DFT results

Q: What does PBE+D3(BJ) give for Ga2TeSe (P-6m2) (pressure: 2 GPa) (remark: doubtful: the gap is so narrow that the bands may be crossed or inverted)?
A: The calculated direct band gap is 0.136 eV.
Experiment gives GaTe0.5Se0.5 (alloy, monoclinic, C2/m) a band gap of 1.8 eV (nanostructure, photoluminescence).

Task: estimate the MACE-MPA-0+D3(BJ) (machine-learned potential) result for Bi2Sb2Se3Te3 (R3m) (biaxially strained by -1% in the (0001) plane).
Answer: strain energy E_s 1.154 meV/atom and avg. in-plane stress (+ = tension) -0.622 GPa

Task: estimate the AM05 result for barium calcium fluoride (BaCaF4) (R-3m) (biaxially strained by -1% in the (0001) plane).
Answer: calculated direct band gap 6.668 eV

Task: estimate the PBEsol result for lithium nickel oxide (LiNiO2) (R-3m) (pressure: 10 GPa).
Answer: V/N 7.7 Å^3/atom

Task: estimate the r²SCAN result for cadmium magnesium oxide (Cd3Mg4O7) (Imm2).
Answer: calculated electronic band gap 1.69 eV

Task: estimate the r²SCAN result for cubic BaZrO3 (-1% [111] uniaxial strain).
Answer: calculated direct band gap 3.880 eV
As measured, unstrained BaZrO3 (cubic perovskite, Pm-3m) has a smallest direct gap of 4.89 eV (UV-visible transmittance).

Task: estimate the MACE-MPA-0 (machine-learned potential) result for gallium aluminum antimonide (GaAlSb2) (P3m1) (remark: without LO-TO splitting).
Answer: top zone-centre optical mode 279 cm^-1

Q: What does PBEsol give for potassium sodium chloride (KNa2Cl3) (Immm) (+1% [100] uniaxial strain)?
A: The V/N is 24.8 Å^3/atom.

Task: estimate the PBEsol result for magnesium nickel oxide (MgNiO2) (R-3m) (biaxially strained by -2.4% in the (0001) plane) (remark: doubtful).
Answer: directionally averaged hole effective mass (harmonic mean) 4.870 mₑ

Task: estimate the PBEsol result for beta-MnB (biaxially strained by +4.5% in the (001) plane).
Answer: V/N 8.6 Å^3/atom
As measured, unstrained MnB (Pnma) has a volume of 8.58 Å³/atom (diffraction).

Task: estimate the LDA+SOC result for InGa3Se3S (P3m1) (at 3 GPa).
Answer: average electron effective mass 0.09 mₑ

Task: estimate the rev-vdW-DF2 result for 2H-PbI2.
Answer: V/N 42.3 Å^3/atom
When it is measured, the volume is 41.79 Å³/atom (diffraction).